Computed values

At the SCAN level, Mo3Ni (Pm-3m) (on the lattice of Fe3Ni) shows a mean Fermi velocity of 8.137 10⁵ m/s and a largest spin moment on one atom of 0.000 μB. When Ba0.5Sr0.5TiO3 (alloy, Pm-3m) is measured, the smallest direct gap is 3.96 eV (film, optical transmittance). According to WC, ordered Ba₀.₅Sr₀.₅TiO₃ (No. 38) (ε_biax = +1.2% in the (001) plane) has a computed smallest direct gap of 2.297 eV. At the r²SCAN level, CdV2O4 (I41/a) shows a net moment of 0.57 μB per atom. According to PBE+U, Li₂Mn₃TeO₈ (No. 186) has a net moment of 0.93 μB per atom. According to PBE+D3(BJ), HfSeS (No. 164) (ε_biax = +3% in the (0001) plane) has a hole mass (harmonic mean over directions) of 0.282 m_e, an energy relative to the unstrained cell of 18.55 meV/atom and a mean in-plane stress, positive in tension of 4.105 GPa. Experimentally, PbSe (Fm-3m) has a volume of 28.67 Å³/atom (298 K, diffraction). According to PET-OMAD-S (machine-learned potential), rock-salt PbSe (Fm-3m) has a volume of 28.4 Å³ per atom. At the PBE+D3(BJ) level, NbMoS₄ (No. 6) shows an energy of formation of -1.10 eV per atom. According to r²SCAN, ordered Ta₀.₅Nb₀.₅P (No. 44) has a volume of 15.9 Å³ per atom. At the GGA-PBEsol level, Zn₂NbAsO₇ (No. 12) shows a mean distance from the Nb site to its 4 nearest neighbours of 1.862 Å. At the PBE+D3(BJ) level, AuO2 (Cmcm) shows a density of states within about 0.2 eV of the Fermi level of 0.773 states/eV per atom. According to LDA+U, TaSbO₅ (No. 107) has a computed smallest direct gap of 1.867 eV. Experiment gives ZnS (sphalerite, F-43m) at ambient pressure a band gap of 3.7 eV (0 K). At the PBEsol+D3(BJ) level, 10H-ZnS (P63mc) (at 4.5 GPa) shows a computed smallest direct gap of 2.468 eV. At the GGA-PBEsol level, Ni₂AsBr (No. 187) (pressurized to 5 GPa) shows a change in volume of -4.831 %. At the RPBE level, Ba₂HfTe₄ (No. 139) shows an energy of formation of -1.36 eV per atom. At the MACE-MPA-0 (machine-learned potential) level, Ni2AuSn (Fm-3m) shows a volume of 14.8 Å³ per atom. At the GGA-PBEsol level, Ba₄HfSnPb₂O₁₂ (No. 123) shows a volume of 15.0 Å³ per atom. According to PBE+D3(BJ), 1T-HfS₂ (No. 164) has an elastic constant C33 of 46.21 GPa, an elastic constant C44 of 12.78 GPa and a Poisson's ratio (Hill average) of 0.212. According to BLYP, HfMo₃O₈ (No. 71) has a density of states within about 0.4 eV of the Fermi level of 0.472 states/eV per atom, a spin polarisation near the Fermi level of 47.70 % and a largest spin moment on one atom of 1.744 μB. At the GGA-PBE level, Hf3CrN4 (C2/m) shows a density of states within about 0.2 eV of the Fermi level of 0.253 states/eV per atom, a spin polarisation near the Fermi level of -51.19 % and a largest spin moment on one atom of 1.045 μB. In the lab, Si (Fd-3m) shows a smallest direct gap of 3.4 eV (298 K, at Γ). According to HSE, 4H-Si has a computed smallest direct gap of 2.011 eV. At the GGA-PBE level, AlGa5N6 (Cm) shows a density of 5.497 g/cm³, a mean distance to the nearest neighbour of 1.946 Å, a lattice constant a of 11.81 Å, a lattice constant b of 3.203 Å, a lattice constant c of 7.609 Å and a β of the conventional cell of 105.2 °. At the GGA-PBE level, CoNiF₄ (No. 65) (ε_biax = +1.2% in the (001) plane) shows a longest distance from Ni to its first shell of neighbours of 2.046 Å and a strain normal to the (001) plane of -1.036 %. According to MACE-MPA-0 (machine-learned potential), Sn₃ZnS₄ (No. 156) (remark: without LO-TO splitting) has a top optical phonon of 298 cm⁻¹. At the WC level, TiNbN₂ (No. 141) shows a density of states within about 0.2 eV of the Fermi level of 0.471 states/eV per atom.